Calculated properties

A15 Ti$_{3}$Ir was studied in PET-OMAD-S (machine-learned potential), where its volume equals 15 Å³/atom. In the lab, it shows a volume of 15.64 Å³/atom (diffraction).
Within PET-MAD-S 1.6 (machine-learned potential), TaHfC2 (space group P4/mmm) is found to have a volume of 12 Å³/atom.
TiTaRu$_{2}$ (space group P4/mmm, no. 123) was studied in LDA, where its volume equals 15 Å³/atom.
Within PBEsol, gamma-TiAl (space group P4/mmm) is found to have a volume of 16 Å³/atom.
AgCu$_{2}$Al (space group P$\bar{6}$m2, no. 187) was studied in PBE, where its volume equals 17 Å³/atom.
Within MACE-MPA-0 (machine-learned potential), AlNiBN (space group P4/nmm, no. 129) is found to have a volume of 9 Å³/atom.
Pt$_{2}$Ga$_{3}$ (space group P$\bar{3}$m1, no. 164) was studied in PBE, where its volume equals 17 Å³/atom. As measured, it has a volume of 15.95 Å³/atom (diffraction).
Within PET-OMat-S (machine-learned potential), NaLi$_{5}$S$_{3}$ (space group Imm2, no. 44) is found to have a volume of 17 Å³/atom.
NaZnP (space group F$\bar{4}$3m, no. 216) was studied in PET-OMat-S (machine-learned potential), where its volume equals 19 Å³/atom.
Within PBEsol, CaCu5 (space group P6/mmm) is found to have a volume of 14 Å³/atom.
Within PBEsol, L10 PtZn (at 5 GPa) is found to have a volume of 14 Å³/atom. Measurements on PtZn (P4/mmm) at ambient pressure find a volume of 14.40 Å³/atom (diffraction).
Within r²SCAN, WSiC$_{2}$ (space group P$\bar{4}$m2, no. 115) is found to have a volume of 12 Å³/atom.
PbSb2O6-type strontium metaantimonate was studied in r²SCAN, where its volume equals 15 Å³/atom. Experiment gives SrSb2O6 (P-31m) a volume of 14.35 Å³/atom (294 K, diffraction).
Co2RhAl3 (space group P-3m1) was studied in PBEsol, where its volume equals 12 Å³/atom.
Within r²SCAN+rVV10, Fe$_{2}$ZrSi$_{2}$ (space group I4/mmm, no. 139) is found to have a volume of 14 Å³/atom.
TaNb$_{2}$C$_{3}$ (space group P$\bar{3}$m1, no. 164) was studied in PET-MAD-S 1.6 (machine-learned potential), where its volume equals 11 Å³/atom.
SrZn$_{2}$Sb$_{2}$ (space group P$\bar{3}$m1, no. 164) was studied in r²SCAN, where its volume equals 27 Å³/atom. Experiment gives it a volume of 27.06 Å³/atom (diffraction).
ordered Si$_{0.875}$Ge$_{0.125}$ (space group P$\bar{4}$3m, no. 215) was studied in PET-OMAD-S (machine-learned potential), where its volume equals 20 Å³/atom.
lithium borocarbide (space group P6$_{3}$/mmc, no. 194) was studied in PBE+D3, where its volume equals 8 Å³/atom.
Within PBE, Na$_{4}$Br$_{3}$F (space group Pm$\bar{3}$m, no. 221) is found to have a volume of 25 Å³/atom.
Within LDA, rock-salt strontium monoxide (space group Fm$\bar{3}$m, no. 225) is found to have a volume of 16 Å³/atom. Experiment gives SrO (Fm-3m) a volume of 17.19 Å³/atom (298 K, diffraction).
hexagonal lanthanum oxysulphide (+0.8% biaxial strain in the (0001) plane) was studied in MACE-MPA-0 (machine-learned potential), where its volume equals 20 Å³/atom. In the lab, unstrained La2O2S (P-3m1) shows a volume of 19.70 Å³/atom (diffraction).
tripotassium arsenide (space group P6$_{3}$/mmc, no. 194) was studied in PET-OMAD-S (machine-learned potential), where its volume equals 36 Å³/atom. Experiment gives it a volume of 36.99 Å³/atom (diffraction).
D019 Ti3In (space group P63/mmc) was studied in PET-OMat-S (machine-learned potential), where its volume equals 18 Å³/atom.
Within WC, TaZrC$_{2}$ (space group P4/mmm, no. 123) is found to have a volume of 12 Å³/atom.
antiperovskite Sc3InN (space group Pm-3m) was studied in r²SCAN, where its volume equals 18 Å³/atom. When Sc3InN (Pm-3m) is measured, the volume is 17.60 Å³/atom (diffraction).
Within SevenNet-0 (machine-learned potential), cubic dilithium sulfide (+1.2% biaxial strain in the (111) plane) is found to have a volume of 16 Å³/atom. Experiment gives unstrained Li2S (Fm-3m) a volume of 15.62 Å³/atom (diffraction).
AlB2-type zirconium boride was studied in PBE, where its volume equals 10 Å³/atom. Experimentally, it has a volume of 10.18 Å³/atom (diffraction).
NaIn (space group Fd$\bar{3}$m, no. 227) was studied in PBEsol, where its volume equals 24 Å³/atom. Measurements on it find a volume of 24.63 Å³/atom (diffraction).
Within PBE+SOC, HfRh3 (space group Pm-3m) is found to have a volume of 15 Å³/atom. In experiments on HfRh3 (Pm-3m), the volume is 14.96 Å³/atom (diffraction).
Within PET-OMat-S (machine-learned potential), NbSiAs (space group P4/nmm, no. 129) is found to have a volume of 16 Å³/atom. As measured, NbSiAs (P4/nmm) has a volume of 16.04 Å³/atom (diffraction).
Within PBEsol, TaRuAgAl (space group I$\bar{4}$m2, no. 119) is found to have a volume of 15 Å³/atom.